Computed values

## GaAlSb₂ in R3m, No. 160
DFT-HSE06 results
V/N: 29.1 A^3/atom

## A7 phosphorus
vdW-DF3-opt2 results
theoretical density: 3.21 g/cm^3
ΔE vs. competing phases: 10 meV per atom
total DOS at the Fermi energy: 0.15 per eV per atom
measured: P (phase not stated): density 1.82 g/cm³ (300 K)

## Ca6Pd5 in Immm, (011) surface
the study of adsorption in HSE06 (starting from r2SCAN's structures) results
OH adsorption energy (HSE06): -1.86 eV
HSE06 adsorption energy of O: -1.47 eV
ΔE_ads(O) − ΔE_ads(OH) (HSE06): 0.39 eV

## Ti3Zn2N in P4132
DFT-r2SCAN results
formation energy per atom: -0.85 eV atom⁻¹

## W2Mo3Si3 in Ibam, (001) surface
DFT-r2SCAN results
workfunction: 4.32 eV

## Bi15GaO24 in P1
r2SCANh results
formation energy per atom: -1.27 eV atom⁻¹

## Pt₂CrTaO₈ in Immm, No. 71
r2SCAN+U results
formation energy per atom: -1.78 eV atom⁻¹

## Ba₃SrTi₄O₁₂ in I4mm, No. 107, Zn substituting for Ti
the study of a defect (r2SCAN, against HSE06's band edges, with one trapped carrier's self-interaction removed) results
ΔEf of the defect at midgap under optimal growth conditions for its formation: -0.03 eV

## ZnInGeAs₃ in Cm, No. 8
DFT-r2SCAN results
bulk modulus B: 64 GPa

## FePd₉Ga₂ in P4/mmm, No. 123
DFT-r2SCAN results
remark: the magnetic order is undecided
net magnetic moment μ: 0.00 μB/atom

## Mg₄VO₅ in C2/m, No. 12
r2SCAN+U+rVV10 results
shear modulus μ: 132 GPa
Young's modulus of elasticity: 316 GPa

## ScMoGe in Pnma, No. 62
DFT-r2SCAN results
formation energy per atom: -0.61 eV atom⁻¹

## post-perovskite MgGeO3 in Cmcm, Cu on Mg's site
the study of a defect (r2SCAN, against HSE06's band edges) results
ΔEf of the defect at midgap under optimal growth conditions for its formation: 0.48 eV

## Cu2ZnSiS4 in Pmn21
an optimally tuned hybrid (PBE-based) results
short-range HFX fraction αSR (tuned): 26.1 %
spread of the Wannier function used for tuning: 3.69 Å²

## Ti₇RuV₁₆O₃₂ in I4̄2m, No. 121
r2SCAN+U results
formation energy per atom: -2.56 eV atom⁻¹

## Gd₂Mn₂O₇ in Fd3̄m, No. 227
DFT-r2SCAN results
V/N: 11.3 A^3/atom

## PdN₆O₁₄ in P2₁/c, No. 14
DFT-HSE06 results
calculated direct band gap: 2.10 eV

## ZrCl₂ (zirconium dichloride) in P6₃/mmc, No. 194
r2SCAN+rVV10 results
V/N: 21.4 A^3/atom
measured: ZrCl2 (R3m): volume 21.33 Å³/atom (diffraction)

## SrCaPb(010) slab in Pnma, No. 62, atoms: as cut, against: Si
r2SCAN+rVV10 results
ionization energy (IE) calculated with a semilocal XC functional: 3.50 eV
EA (semi-local DFT): 2.98 eV

## CsSrP in Pnma, No. 62
DFT-r2SCAN results
bulk modulus B: 26 GPa

## Co₂Ge (dicobalt germanide) in Pnma, No. 62, (001) face
RPBE results
E_surf: 1.45 J/m²

## MnPd₄(121) slab in I4/m, No. 87
DFT-r2SCAN results
r²SCAN adsorption energy of H: -0.59 eV
r²SCAN adsorption energy of O: 0.77 eV
E_ads(H) − E_ads(O) (r2SCAN): -1.36 eV

## Sr₆Si₂O in P2₁/c, No. 14, C interstitial
the study of a defect (r2SCAN, against HSE06's band edges) results
ΔEf of the defect at midgap under optimal growth conditions for its formation: 0.92 eV
interstitial formation energy at mid-gap (elemental reference): 0.63 eV

## Ca16AlMo15O48 in P-1
r2SCAN+U results
remark: the magnetic order is undecided
net magnetic moment μ: 0.04 μB/atom